We ran DFT-HSE06 on O_i in the Mo(110)/a-Al2O3/Mo(110) stack with 6.2 excess O per nm² (1.4 Å from the outermost electrode layer at interface 1, areal density 8.9×10¹³ cm⁻²) (remark: one site in one model; the defect moves or rebonds away from this site; not checked against measurements) and found that its E^f at EF of the metal electrode, vs. O2 molecules is -4.48 eV.
We ran harmonic transition-state theory on optB88-vdW//rev-vdW-DF2 on the reaction AlH(iPr-amd)* → AlH* + iPr-amd* on Al/Ni-terminated NiAl(110) (iPr-amd: N,N'-diisopropylacetamidinate) (remark: the same calculation in rev-vdW-DF2 missed its lab check on barriers; the saddle has no imaginary mode on a rigid slab) and found that its decadic logarithm of the forward rate coefficient in s⁻¹ at 200 °C is -7.3, its decadic logarithm of the forward rate coefficient in s⁻¹ at 300 °C is -4.1, its decadic logarithm of the forward rate coefficient in s⁻¹ at 400 °C is -1.8 and its log10 of the backward rate constant in site⁻¹ s⁻¹ at 300 °C and unit coverages is 4.1.
We ran transition-state theory on optB88-vdW//r²SCAN+rVV10 on tetrakis(dimethylamido)titanium adsorbed on a full inhibitor layer of bis(dimethylamino)dimethylsilane (bound by SiMe2(NMe2)2 → SiC6H17N2* + ½ H2; 1.9 per nm²), less one molecule per cell, on Ru(0001) (clean surface) (lateral cell area: 1.57 nm²) (remark: not checked against measurements; it binds more strongly between the inhibitors; rates may be too high at low temperature; with estimated vibrations) and found that its Arrhenius Ea for molecular desorption at 250 °C is 1.21 eV, its log10 of the molecular desorption rate constant in s⁻¹ at 150 °C is 4.4, its log10 of the molecular desorption rate constant in s⁻¹ at 250 °C is 7.2 and its log10 of the molecular desorption rate constant in s⁻¹ at 350 °C is 9.0.
We ran r²SCAN+rVV10 on the reaction H2O(g) + CH3* → OH* + CH4(g) (exchange with a surface group; the molecule's H atom bonds to the surface group's C atom, and the rest of the molecule stays on the surface) at a surface Ga atom on otherwise clean GaN(11-20) (a neighbouring N bears H, 1.14 nm² cell) (remark: its k-points omit Γ, so the gap may be too wide) and found that its vacuum-referenced highest occupied level of the unreacted slab is -5.65 eV, its E_LUMO − E_vac of the slab before reaction is -3.04 eV, its highest occupied level of the slab relative to the vacuum level after the reaction and removal of any gaseous product is -5.87 eV and its slab LUMO energy relative to vacuum after the reaction step (any gaseous product removed) is -3.60 eV.
We ran RPBE ΔSCF on r²SCAN+rVV10 geometries on a surface Ti atom (bonded to 5 N, and to C of the adsorbate; level with the adsorbate-free surface's top heavy atom; one of 2 alike) beside intact adsorbed thiophene on pristine TiN (100) facet (areal coverage of 0.86 per square nanometer) (remark: its lab check passed, but had no case like this; its calibration, in a metal, may not carry over) and found that its Ti 2p3/2 core-electron binding energy (CEBE) from EF on a scale anchored to one measured line is 454.96 eV.
We ran scalar-relativistic r²SCAN on an isolated pair of neutral Ga and Se atoms (lowest electronic state found, relative to the separate atoms) (remark: not checked against measurements) and found that its E_int at R = 1.2 Å is 42.03 eV, its E_int at R = 1.3 Å is 25.89 eV, its E_int at R = 1.4 Å is 15.25 eV, its E_int at R = 1.5 Å is 8.184 eV, its E_int at R = 1.6 Å is 3.517 eV and its E_int at R = 1.8 Å is -1.406 eV.
We ran ωB97X-D3(BJ) on gaseous GaMe2(OtBu)⁻ (doublet, anion of: (tert-butoxo)dimethylgallium) (remark: the ion is at best metastable) and found that its ZPVE is 5.319 eV.
We ran HISS on a Sb-vacancy complex in c-Si (spin-polarized, total moment 0 μB at charge state +1 and 1 μB at charge state 0) (remark: the spin is unsure; such values missed their lab check) and found that its emission FWHM at 0 K for electron capture in charge state +1 is 0.13 eV and its 0 K emission peak width (FWHM) for capture of a VBM hole by the 0 charge state is 0.12 eV.
We ran DFT-HSE06 on Pt substituting for Si in quartz (SiO2) (P3221, No. 154) (charge 0, spin 1, about C2 symmetry, nucleus: O with 1 Si at 1.63 Å and 1 Pt at 1.89 Å, 1.89 Å from the atom with the most spin, mean of 2 alike) and found that its Np↑ − Np↓ in the atom's PAW sphere is 0.188 electrons.
We ran r²SCAN-D4/SMD//B3LYP-D4 with no outer waters on the aqueous equilibrium [Ru(H2O)6]³⁺ + C2H4O7P2⁴⁻ ⇌ [Ru(C2H5O7P2)(OH)(H2O)3]⁻ + 2 H2O (ligand, in any protonation state: 1-hydroxyethane-1,1-diphosphonate) (remark: the same calculation in ωB97M-V/SMD missed its lab check; the method's mean absolute error on like measurements is 8.8 log units) and found that its log stability constant (log₁₀ K) at 25 °C is 56.4.
We ran HSE06 ΔSCF on r²SCAN geometries on the nearest metal to an H on metal at an O vacancy holding one H (charge -1; with two electrons trapped on metals) in amorphous In-Ga-Zn oxide (In:Ga:Zn = 1:1:4) (remark: not checked against measurements; a learned potential made the glass; most sites may ionize in a larger cell; some sites include a lasting rearrangement of the glass; most sites are probably less stable than at charge +1) and found that its 1-sigma scatter of the Ga 2p core-electron binding energy shift (ΔCEBE) across 4 sites where the atom concerned is gallium is 0.26 eV and its 1-sigma scatter of the Zn 2p core-electron binding energy shift (ΔCEBE) across 8 sites where the atom concerned is zinc is 0.23 eV.
We ran PBE0-D3(BJ)//ωB97X-D3(BJ) on the gas-phase dissociative electron attachment e⁻ + HfCp2Br2 → HfCpBr2 + Cp⁻ (remark: not checked against measurements) and found that its thermodynamic threshold energy at 0 K is 2.16 eV.
When the reaction Cu(C2H5)* + H* → Cu* + C2H6* on Cu(111) is calculated with r²SCAN+rVV10//rev-vdW-DF2 (remark: the same calculation in rev-vdW-DF2 missed its lab check; the saddle is only one stage's, and another may be higher; DFT didn't follow the whole path), the activation energy relative to the separately adsorbed reactants is 0.74 eV.
When the reaction SiIOCH(CH2N(CH3)2)(CH3)* → SiOCH(CH2N(CH3)2)(CH3)* + I* on Si-terminated NiSi2(111) is calculated with harmonic transition-state theory on r²SCAN+rVV10//rev-vdW-DF2 (remark: the same calculation in rev-vdW-DF2 missed its lab check on barriers; close to its periodic image, so may depend on the cell's size), the decadic logarithm of the forward rate coefficient in s⁻¹ at 200 °C is 12.2, the decadic logarithm of the forward rate coefficient in s⁻¹ at 300 °C is 12.3, the decadic logarithm of the forward rate coefficient in s⁻¹ at 400 °C is 12.3 and the log10 of the backward rate constant in site⁻¹ s⁻¹ at 300 °C and unit coverages is 10.3.
When Y-doped wurtzite AlN with Y on 33.3% of cation sites ((0001) monodomain film, in-plane biaxial strain -3%, a single quasi-random Al32Y16N48 configuration) is calculated with DFT-PBEsol (remark: not checked against measurements), the piezoelectric stress coefficient e33 is 1.41 C/m2, the piezoelectric stress coefficient e31 is -0.93 C/m2, the piezoelectric stress coefficient e15 is -0.77 C/m2 and the clamped-film piezoelectric coefficient e31,f is -1.63 C/m2.
We ran scalar-relativistic PBE0 on a two-atom system of uncharged Na and Cr in free space (lowest electronic state found, relative to the separated-atom limit) (remark: not checked against measurements) and found that its E_int at R = 0.45 Å is 769.5 eV, its E_int at R = 0.5 Å is 556.3 eV, its E_int at R = 0.6 Å is 313.3 eV, its E_int at R = 0.7 Å is 194.3 eV, its E_int at R = 0.8 Å is 128.9 eV and its E_int at R = 0.9 Å is 86.73 eV.
When an isolated pair of neutral He and Sn atoms (lowest electronic state found, spin-unrestricted) is calculated with scalar-relativistic r²SCAN, the expectation value of S² at a separation of 2.4 Å is 2.01 and the expectation value of S² at a separation of 2.6 Å is 2.01.
In experiments on ZnCu (Pm-3m), the volume is 12.77 Å³/atom (diffraction). When beta-brass (ZnCu) is calculated with rev-vdW-DF2 (remark: has imaginary modes), the cell volume per atom is 12.8 Å^3/atom.
We ran binary-encounter-Bethe (BEB) theory on Hartree-Fock orbitals with an ωB97M-V threshold on gaseous YCl2(NEtMe) (name: dichloro(ethylmethylamido)yttrium) (remark: not checked against measurements; Hartree-Fock's electronic state may differ from DFT's) and found that its total ionisation cross section σ_ion for 10 eV electrons is 0.282 Å², its total ionisation cross section σ_ion for 12 eV electrons is 0.670 Å², its total ionisation cross section σ_ion for 15 eV electrons is 3.02 Å², its total ionisation cross section σ_ion for 20 eV electrons is 7.70 Å², its total ionisation cross section σ_ion for 30 eV electrons is 14.1 Å² and its total ionisation cross section σ_ion for 50 eV electrons is 19.3 Å².
We ran a mean-field microkinetic model on r²SCAN+rVV10//rev-vdW-DF2 (worse than guessing on published processes) on Rh growth on Rh(211) by thermal ALD, half-cycle A: Rh(CH2CHCH2)(CO)2, half-cycle B: H2 (doses: 10 Pa for 2 s then 100 Pa for 10 s, with 5 s purges) (remark: this model missed its lab check; every site acts as a step edge in the model; the precursor already loosens a ligand as it lands; the model has no sink for the precursor's carbon, so any that stays limits growth; the slab's lower magnetic state isn't used; self-limited growth) and found that its net growth per cycle of rhodium at a deposition temperature of 100 °C is 1.5 atoms/nm², its net growth per cycle of rhodium at a deposition temperature of 200 °C is 2.3 atoms/nm², its net growth per cycle of rhodium at a deposition temperature of 300 °C is 16 atoms/nm² and its net growth per cycle of rhodium at a deposition temperature of 400 °C is 14 atoms/nm².
We ran rev-vdW-DF2 on the reaction 2 Ni(CH2CHCH2)Cp(g) + 1/2 Si2Cl6(g) + 11/10 H2(g) → Ni2Si(s) + 16/5 CpH(g) + 3 HCl(g) (remark: this method missed its lab check, putting depositions too far uphill) and found that its reaction energy (electronic) is 0.13 eV, its Gibbs free energy change at 200 °C for gaseous reactants and products each at 1 bar is -1.78 eV, its Gibbs free energy change at 300 °C for gaseous reactants and products each at 1 bar is -2.14 eV and its Gibbs free energy change at 400 °C for gaseous reactants and products each at 1 bar is -2.50 eV.
We ran PBE0-D3(BJ)//ωB97X-D3(BJ) on the reaction HNSi(g) → NH(g) + Si(g) (parent molecule: iminosilylene) (remark: not checked against measurements) and found that its bond dissociation energy D_0 is 6.25 eV.
We ran r²SCAN with HSE06 band edges on interstitial Zn in C-type Dy2O3 (remark: a lower state may be missing) and found that its most positive thermodynamically stable charge state is 2 e.
When CHCHCCHCH adsorbed on Si-terminated C49-TiSi2(021) (axes a < c < b) is calculated with rev-vdW-DF2 (remark: this method missed its lab check), the ΔE_form (ref. CH4(g) and H2(g)) is 4.57 eV.